DFT results

r2SCAN+rVV10 run on rhombohedral Tl2S (R-3m, #166), no spin finished: formation enthalpy = -0.4 eV/atom [experimental value: Tl2S (R-3): formation enthalpy -22.7 kcal/mol (298 K)]
DFT-PBEsol run on HfTi2N4 (Cmcm), interstitial B finished: binding energy Eb of one inserted B atom = 2.79 eV, relaxation volume Ω_rel of an interstitial boron atom = 2.7 Å³, M_tot(host cell + one B atom) − M_tot(host cell) = 0.00 Bohr magnetons
r2SCAN+U run on PbMg7(CO3)8 (R-3), no spin finished: density ρ = 3.58 g cm⁻³
DFT-HSE06 run on trigonal Rb2Tl2V2O7 (P-3m1, #164) finished: calculated VBM–CBM gap = 3.3 eV
r2SCAN+rVV10 run on monoclinic PdSeO4 (C2/c, #15) finished: density ρ = 4.92 g cm⁻³, energy above the convex hull of competing phases = 96 meV per atom, cohesion energy = 3.67 eV/atom
G0W0 from r2SCAN run on V2SiO7 (Pa-3), start: r²SCAN finished: smallest direct energy gap from single-shot GW with r²SCAN orbitals and eigenvalues = 4.60 eV, direct QP gap minus fundamental QP gap (G_0W_0 from r2SCAN) = 0.00 eV
DFT-HSE06 run on Sr2GaSbO6 (I4/m) finished: calculated VBM–CBM gap = 3.2 eV [experimental value: band gap 3.52 eV (powder, 295 K, diffuse reflectance)]
DFT-r2SCAN run on orthorhombic KZnInSe3 (Cmcm, #63) finished: net spin moment = 0.0 μ_B/atom
DFT-r2SCAN run on Bi3Cd5O12 (R-3), (40-41) surface finished: E_surf = 0.7 J m-2
DFT-r2SCAN run on monoclinic Sm2CuGe2O8 (Cm, #8) finished: B0 = 108 GPa
r2SCAN+D4 run on tetragonal ZrGeTe (P4/nmm, #129) finished: mean atomic volume = 23 Å^3/atom [experimental value: volume 21.42 Å³/atom (diffraction)]
DFT-r2SCAN run on triclinic Cd7Zn8SnSe8S8 (P1, #1) finished: density ρ = 4.97 g cm⁻³, energy above the convex hull of competing phases = 114 meV per atom, cohesion energy = 2.81 eV/atom
DFT-r2SCAN run on (110)-oriented tetragonal HfTa4Mo5 surface (P4/mmm, #123) finished: electron work function = 4.6 eV
an optimally tuned hybrid with spin-orbit coupling run on cubic Cs3VSe4 (I-43m, #217) finished: calculated VBM–CBM gap = 3.2 eV
DFT-r2SCAN run on monoclinic CuGe2Sb3 (Cc, #9) finished: mean atomic volume = 28 Å^3/atom
r2SCAN+rVV10 run on ZrTiPd (P4/nmm), (102) surface finished: E_surf = 2.1 J m-2